Bi2Sn5S8 in P-3m1, recoil-free γ-ray resonance absorption by tin-119 by r2SCAN+rVV10 -> site-averaged isomer shift δIS (CaSnO3 or SnO2 reference) 3.81 mm/s
Sc9HfZr2 in P4/mmm by r2SCAN -> DOS(EF) (with SOC) 1.19 per eV per atom, cohesive energy Ec including the spin-orbit interaction 4.35 eV/atom
HgPtCl5 in C2/c by r2SCAN+rVV10 -> per-atom electron population of the occupied Hg(5d) states 10, centroid of the occupied Hg 5d PDOS (EF = 0) -6.85 eV, per-atom electron population of the occupied Pt(5d) states 8.3, centroid of the occupied Pt 5d PDOS (EF = 0) -3.70 eV, per-atom electron population of the occupied Cl(3p) states 5.4, centroid of the occupied Cl 3p PDOS (EF = 0) -3.53 eV
ordered Ba0.5Sr0.5Zn2 in Immm by r2SCAN -> interband ε2 at 3 eV 4.3, interband ε2 at 5 eV 3.5
Cr2GeVS6 in R3 by r2SCAN -> cell volume per atom 17 Å3/atom
LuIn2Sn in P4/mmm by r2SCAN -> mean Bader charge on lutetium atoms 1.46 e, mean Bader charge on indium atoms -0.36 e, mean Bader charge on tin atoms -0.74 e
BaFe3Ge2 in P6_3/mmc by r2SCAN -> nearest-neighbour Fe–Ge distance 2.45 Å, nearest-neighbour Fe–Fe distance 2.53 Å, nearest-neighbour Ba–Ge distance 3.35 Å
C24H24F6PS16 in P-1 by r2SCAN+rVV10 -> color coordinate L* 42, a* coordinate in CIELAB color space -2, b* coordinate in CIELAB colour space -3, CIELAB chroma C* 4
Ti4Ta2In3C3 in C2/c by r2SCAN -> per-atom electron population of the occupied In(5p) states 2.3, centroid of the occupied In 5p PDOS (EF = 0) -3.22 eV, per-atom electron population of the occupied C(2p) states 3.3, centroid of the occupied C 2p PDOS (EF = 0) -4.26 eV
eveite Mn2(AsO4)(OH) by r2SCAN+U -> cell volume per atom 13 Å3/atom [experiment: volume = 13.04 Å³/atom (293 K, diffraction)]
ZrBr2 in P-1 by r2SCAN+rVV10 -> per-atom electron population of the occupied Zr(4d) states 2.9, occupied Zr 4d band centre relative to the VBM -2.09 eV, per-atom electron population of the occupied Br(4p) states 5.3, occupied Br 4p band centre relative to the VBM -4.05 eV
Ta2V3C4 in C2/m by r2SCAN -> color coordinate L* 76, a* coordinate in CIELAB color space 2, b* coordinate in CIELAB colour space 1, CIELAB chroma C* 2
MgNi2Ga5 in Immm by r2SCAN -> absolute value of the nuclear quadrupole coupling constant of nickel 7.07 MHz, highest-frequency Ni NQR line 3.74 MHz
Co2RhS4 in Imma by r2SCAN -> cell volume per atom 16 Å3/atom
Mg4NbPt5 in P4/mmm by r2SCAN -> principal EFG component Vzz at the Nb site 0.88 ×10²¹ V/m², Nb-site field-gradient asymmetry parameter 0.00, absolute value of the nuclear quadrupole coupling constant of niobium 6.82 MHz, highest-frequency Nb NQR line 1.14 MHz
C9H10 in P2_1/c by r2SCAN+rVV10 -> m*h,a 2.2 m_0, hole effective mass along [010] 6.2 m_0, mh* (⊥ ab plane) 33 m_0
NaPbInF6 in P4_2nm by HSE06 -> calculated VBM–CBM gap 6.0 eV
Hf4RhIr2 in R-3m, recoil-free γ-ray resonance absorption by iridium-193 by r2SCAN -> isomer shift at Ir nuclei with respect to a metallic Ir absorber 2.28 mm/s
TlMnSbI6 in P312 by r2SCAN+U+rVV10 -> maximum local spin magnetic moment μ_spin within a sphere 4.62 Bohr magnetons
MnAl5 in Pmma by r2SCAN -> magnetic moment per atom 0.0 μB/atom
CoSb2O6 in P321, recoil-free γ-ray resonance absorption by antimony-121 by r2SCAN -> average isomer shift relative to InSb 7.69 mm/s
Fe4CoGa in P4/mmm by r2SCAN -> principal EFG component Vzz at the Co site -1.85 ×10²¹ V/m², Co-site field-gradient asymmetry parameter 0.00, absolute value of the nuclear quadrupole coupling constant of cobalt 18.8 MHz, highest-frequency Co NQR line 4.02 MHz, principal EFG component Vzz at the Ga site -1.89 ×10²¹ V/m², Ga-site field-gradient asymmetry parameter 0.00
Li5Pt2H9 in I4/mcm by r2SCAN -> average volume of lithium atoms by Bader partitioning 3.7 Å3, average volume of platinum atoms by Bader partitioning 25.9 Å3, average volume of hydrogen atoms by Bader partitioning 8.4 Å3
KMnHP3O10 in C2/c by r2SCAN+U -> effective hole mass along a direction tilted 2° from the c axis 3.0 m_0, hole effective mass along [010] 3.2 m_0, hole eff. mass (2° from bc-plane normal) 44 m_0
C12H8Cl2N4Pd in P21/c by r2SCAN+rVV10 -> E_form 0.0 eV/atom
Pb10O4(BO3)3I3 in Cc by r2SCAN -> per-atom electron population of the occupied Pb(6s) states 1.8, occupied Pb 6s band centre relative to the VBM -5.78 eV, per-atom electron population of the occupied Pb(6p) states 1.1, occupied Pb 6p band centre relative to the VBM -2.69 eV, per-atom electron population of the occupied B(2p) states 1.0, occupied B 2p band centre relative to the VBM -4.65 eV
CrNi14Si in P4/mmm by r2SCAN -> Cr-3d N(EF) per eV per Cr atom 0.96, Ni-3d N(EF) per eV per Ni atom 1.09, Si-3p N(EF) per eV per Si atom 0.30
YHfCo2Zn in Imm2 by r2SCAN -> Y-4d N(EF) per eV per Y atom 0.49, Hf-5d N(EF) per eV per Hf atom 0.71, Co-3d N(EF) per eV per Co atom 0.40, Zn-3d N(EF) per eV per Zn atom 0.012
Ag3Mg2F7 in I4/mmm by r2SCAN -> cell volume per atom 13 Å3/atom
ZrTaRu2 in P4/mmm by r2SCAN -> nearest-neighbour Ta–Ru distance 2.72 Å, nearest-neighbour Zr–Ru distance 2.84 Å
Mg2MnRh5B2 in P4/mbm by r2SCAN -> mean Bader charge on magnesium atoms 1.63 e, mean Bader charge on manganese atoms 0.71 e, mean Bader charge on rhodium atoms -0.80 e, mean Bader charge on boron atoms 0.00 e
PaCuGeO in P4/nmm by r2SCAN -> absolute value of the nuclear quadrupole coupling constant of germanium 14.4 MHz, highest-frequency Ge NQR line 2.39 MHz, principal EFG component Vzz at the O site 0.22 ×10²¹ V/m², O-site field-gradient asymmetry parameter 0.00, absolute value of the nuclear quadrupole coupling constant of oxygen 0.138 MHz, highest-frequency O NQR line 0.041 MHz